Computed values

## cubic PtCu3 (space group Pm-3m, no. 221)
DFT (PBE) results
lattice parameter along the a axis: 3.723 Å
density: 12.41 g/cm³
mean nearest-neighbour (NN) spacing: 2.632 Å
observed: a = 3.682 Å (ordered Cu3Au type)

## trigonal GeBi3SbTe7 (space group P3m1, no. 156), uniaxial strain ε = -2.4% along [11-20]
rev-vdW-DF2 results
lattice parameter along the a axis: 4.358 Å
lattice parameter c: 24.15 Å
density: 7.274 g/cm³
mean nearest-neighbour (NN) spacing: 3.056 Å
minimum distance from Bi to its nearest neighbors: 3.064 Å
largest Bi–ligand distance in the first coordination shell: 3.271 Å

## monoclinic LaScBr4Cl2 (space group Pm, no. 6)
r2SCAN meta-GGA results
lattice parameter along the a axis: 8.599 Å
b: 3.783 Å
lattice parameter c: 8.758 Å
density: 3.744 g/cm³
mean nearest-neighbour (NN) spacing: 2.790 Å
β (conventional cell): 116.6 deg

## NiAs-type TiSb, initially P63/mmc
r2SCAN meta-GGA results
lattice parameter along the a axis: 4.052 Å
lattice parameter c: 6.202 Å
density: 6.387 g/cm³
mean nearest-neighbour (NN) spacing: 2.807 Å
minimum Ti–neighbor distance d_min: 2.807 Å
observed: a = 4.07 Å (NiAs type, X-ray diffraction)

## rhombohedral Gd4Ti3O12 (space group R-3, no. 148)
PBE+U results
lattice parameter along the a axis: 5.509 Å
lattice parameter c: 25.69 Å

## delta-FeSe, -1.5% (0001) biaxial strain
DFT (PBE) results
lattice parameter along the a axis: 3.770 Å
lattice parameter c: 5.071 Å
density: 7.175 g/cm³
mean nearest-neighbour (NN) spacing: 2.519 Å
minimum distance from Fe to its nearest neighbors: 2.519 Å
largest Fe–ligand distance in the first coordination shell: 2.535 Å
observed: unstrained FeSe (B8_1, P63/mmc): a = 3.632, c = 5.91 Å; unstrained FeSe (hexagonal, P63/mmc): density = 6.7 g/cm³ (298 K)

## cubic SbO2 (space group Fm-3m, no. 225), pressure: 16 GPa
DFT (PBEsol) results
lattice parameter along the a axis: 5.105 Å
density: 7.677 g/cm³
mean nearest-neighbour (NN) spacing: 2.210 Å
average Sb-site bond length (8 nearest neighbors): 2.210 Å
observed: SbO2 (orthorhombic, Pna21) at ambient pressure: density = 6.64 g/cm³ (298 K)

## trigonal ordered Ta0.5Nb0.5S2 (space group P-3m1, no. 164), uniaxial strain ε = -1.2% along [1-100]
PBE+D3(BJ) results
lattice parameter along the a axis: 3.296 Å
lattice parameter c: 23.05 Å
density: 6.112 g/cm³
mean nearest-neighbour (NN) spacing: 2.461 Å
minimum distance from Nb to its nearest neighbors: 2.461 Å
largest Nb–ligand distance in the first coordination shell: 2.467 Å

## tetragonal ordered Si0.5Ge0.25Sn0.25 (space group P-4m2, no. 115), uniaxial strain ε = -3% along [001]
r2SCAN meta-GGA results
lattice parameter along the a axis: 4.118 Å
lattice parameter c: 5.627 Å
density: 4.307 g/cm³
mean nearest-neighbour (NN) spacing: 2.466 Å
minimum distance from Sn to its nearest neighbors: 2.555 Å
largest Sn–ligand distance in the first coordination shell: 2.555 Å

## tetragonal Ca4PSbO (space group I4mm, no. 107)
DFT (PBEsol) results
lattice parameter along the a axis: 4.533 Å
lattice parameter c: 15.89 Å
density: 3.347 g/cm³
mean nearest-neighbour (NN) spacing: 2.569 Å

## A15 Nb3Pt, +3% (111) biaxial strain
r2SCAN meta-GGA results
lattice parameter along the a axis: 5.220 Å
density: 11.09 g/cm³
mean nearest-neighbour (NN) spacing: 2.677 Å
minimum distance from Pt to its nearest neighbors: 2.879 Å
largest Pt–ligand distance in the first coordination shell: 2.957 Å
strain along the (111) plane normal: -3.122 %
observed: unstrained Nb3Pt (Pm-3n): density = 11.5 g/cm³; unstrained Nb3Pt (W3O type (cP8), Pm-3n): a = 5.159 Å (polycrystal, X-ray diffraction)

## WMo3S3Se5 (space group P3m1), -1.5% biaxial strain in the (0001) plane
PBE+D3(BJ) results
lattice parameter along the a axis: 3.181 Å
lattice parameter c: 25.11 Å
density: 7.264 g/cm³
mean nearest-neighbour (NN) spacing: 2.458 Å
minimum distance from Se to its nearest neighbors: 2.509 Å
largest Se–ligand distance in the first coordination shell: 2.527 Å

## trigonal ordered Hf0.5Zr0.5Se2 (space group P-3m1, no. 164), +1% (0001) biaxial strain
PBE+D3(BJ) results
lattice parameter along the a axis: 3.763 Å
lattice parameter c: 12.05 Å
density: 6.578 g/cm³
mean nearest-neighbour (NN) spacing: 2.683 Å
minimum distance from Se to its nearest neighbors: 2.679 Å
largest Se–ligand distance in the first coordination shell: 2.688 Å

## rock-salt SrO (space group Fm-3m), at 10 GPa
r2SCAN meta-GGA results
lattice parameter along the a axis: 5.021 Å
density: 5.438 g/cm³
mean nearest-neighbour (NN) spacing: 2.510 Å
minimum distance from O to its nearest neighbors: 2.510 Å
largest O–ligand distance in the first coordination shell: 2.510 Å
ΔV/V0: -8.389 %
observed: SrO (Fm-3m) at ambient pressure: a = 5.16 Å (powder, X-ray diffraction), density = 5.02 g/cm³

## Mn2Bi2Rh2O9 (space group Pbam)
PBE+U results
lattice parameter along the a axis: 7.169 Å
b: 8.527 Å
lattice parameter c: 6.832 Å

## Ta3N5 (space group Cmcm), -1.2% biaxial strain in the (001) plane
DFT (PBE) results
lattice parameter along the a axis: 3.859 Å
b: 10.19 Å
lattice parameter c: 10.44 Å
density: 9.912 g/cm³
mean nearest-neighbour (NN) spacing: 1.993 Å
minimum distance from N to its nearest neighbors: 1.949 Å
observed: Ta3N5 (Cmcm): a = 3.886, b = 10.212, c = 10.262 Å (diffraction, on the paper's own axes); unstrained Ta3N5 (Cmcm): density = 9.85 g/cm³

## B2 MnHg
DFT (PBE) results
lattice parameter along the a axis: 3.309 Å
density: 11.71 g/cm³
mean nearest-neighbour (NN) spacing: 2.866 Å
observed: a = 3.316 Å (CsCl type)

## KCo2Se2 (space group I4/mmm), at 1.5 GPa
DFT (PBE) results
lattice parameter along the a axis: 3.864 Å
lattice parameter c: 13.04 Å
density: 5.372 g/cm³
mean nearest-neighbour (NN) spacing: 2.542 Å
average Co-site bond length (4 nearest neighbors): 2.340 Å
observed: KCo2Se2 (I4/mmm) at ambient pressure: a = 3.867 Å (powder, Rietveld refinement)

## monoclinic Co7Cu (space group C2/m, no. 12), uniaxial strain ε = +0.5% along [001]
DFT (PBEsol) results
lattice parameter along the a axis: 7.766 Å
b: 3.491 Å
lattice parameter c: 7.014 Å
density: 9.309 g/cm³
mean nearest-neighbour (NN) spacing: 2.440 Å
minimum distance from Cu to its nearest neighbors: 2.470 Å

## monoclinic ordered Hf1.5Zr1.5N2O3 (space group Cm, no. 8)
r2SCAN meta-GGA results
lattice parameter along the a axis: 10.51 Å
b: 4.040 Å
lattice parameter c: 10.58 Å
density: 7.107 g/cm³
mean nearest-neighbour (NN) spacing: 2.075 Å
β (conventional cell): 90.04 deg

## tetragonal Zn4ZrP2As2 (space group P4/mmm, no. 123)
DFT (PBEsol) results
lattice parameter along the a axis: 3.898 Å
lattice parameter c: 11.37 Å
density: 5.425 g/cm³
mean nearest-neighbour (NN) spacing: 2.455 Å
minimum distance from Zn to its nearest neighbors: 2.348 Å
largest Zn–ligand distance in the first coordination shell: 2.756 Å

## cubic FeCr2O4 (space group Fd-3m, no. 227)
DFT (PBEsol) results
lattice parameter along the a axis: 8.270 Å
density: 5.257 g/cm³
mean nearest-neighbour (NN) spacing: 1.957 Å
observed: a = 8.378 Å (spinel, powder, crystallite size 80 nm, X-ray diffraction), density = 5.09 g/cm³ (chromite, spinel, X-ray density)

## rhombohedral Ta2Nb2C3Si (space group R3m, no. 160)
DFT-LDA results
lattice parameter along the a axis: 3.105 Å
lattice parameter c: 35.38 Å
density: 10.32 g/cm³
mean nearest-neighbour (NN) spacing: 2.244 Å

## hexagonal AlCu (space group P-6m2, no. 187), uniaxial strain ε = +1% along [1-100]
DFT (PBEsol) results
lattice parameter along the a axis: 2.776 Å
lattice parameter c: 4.039 Å
density: 5.621 g/cm³
mean nearest-neighbour (NN) spacing: 2.572 Å
minimum distance from Al to its nearest neighbors: 2.572 Å
largest Al–ligand distance in the first coordination shell: 2.776 Å
observed: unstrained AlCu (body-centered orthorhombic): density = 5.13 g/cm³

## rhombohedral ReMnPt4Ga2 (space group R-3m, no. 166), pressure: 1.5 GPa
DFT (PBEsol) results
remark: doubtful: the cell may not be fully relaxed
lattice parameter along the a axis: 4.305 Å
lattice parameter c: 21.91 Å
density: 16.45 g/cm³
mean nearest-neighbour (NN) spacing: 2.575 Å
minimum distance from Ga to its nearest neighbors: 2.545 Å
largest Ga–ligand distance in the first coordination shell: 3.166 Å

## tetragonal SiO2 (space group I-4, no. 82)
DFT (PBE) results
lattice parameter along the a axis: 8.844 Å
lattice parameter c: 5.086 Å
density: 2.006 g/cm³
mean nearest-neighbour (NN) spacing: 1.624 Å
minimum distance from O to its nearest neighbors: 1.622 Å
largest O–ligand distance in the first coordination shell: 1.628 Å
observed: SiO2 (amorphous, fused quartz fiber): density = 2.2 g/cm³

## monoclinic HfSnS2Se2 (space group Pm, no. 6)
PBE+D3(BJ) results
lattice parameter along the a axis: 5.976 Å
b: 3.669 Å
lattice parameter c: 6.543 Å
density: 6.012 g/cm³
mean nearest-neighbour (NN) spacing: 2.582 Å
β (conventional cell): 90.88 deg

## monoclinic PdNiGeSi (space group Pm, no. 6), uniaxial strain ε = +2.4% along [100]
DFT (PBEsol) results
lattice parameter along the a axis: 5.590 Å
b: 3.313 Å
lattice parameter c: 5.961 Å
density: 7.996 g/cm³
mean nearest-neighbour (NN) spacing: 2.360 Å
minimum distance from Ge to its nearest neighbors: 2.396 Å

## In2GaAlO6 (space group R3)
DFT (PBE) results
lattice parameter along the a axis: 5.227 Å
lattice parameter c: 14.22 Å
density: 6.251 g/cm³
mean nearest-neighbour (NN) spacing: 1.983 Å

## CaZrPd4Sb2 (space group R-3m), at 2 GPa
DFT (PBEsol) results
lattice parameter along the a axis: 4.655 Å
lattice parameter c: 23.36 Å
density: 9.097 g/cm³
mean nearest-neighbour (NN) spacing: 2.734 Å
average Sb-site bond length (14 nearest neighbors): 3.071 Å

## cubic LaFeO3 (space group Pm-3m, no. 221), pressure: 3 GPa
DFT (PBEsol) results
lattice parameter along the a axis: 3.788 Å
density: 7.417 g/cm³
mean nearest-neighbour (NN) spacing: 2.051 Å
minimum distance from Fe to its nearest neighbors: 1.894 Å
largest Fe–ligand distance in the first coordination shell: 1.894 Å
ΔV/V0: -1.532 %
observed: LaFeO3 (orthorhombic, Pnma) at ambient pressure: density = 6.63 g/cm³

## cubic MnS2 (space group Pa-3, no. 205), non-spin-polarized
DFT (PBEsol) results
lattice parameter along the a axis: 5.418 Å
density: 4.973 g/cm³
mean nearest-neighbour (NN) spacing: 2.251 Å
observed: MnS2 (hauerite (pyrite type), Pa-3): density = 3.49 g/cm³ (natural mineral, specific gravity)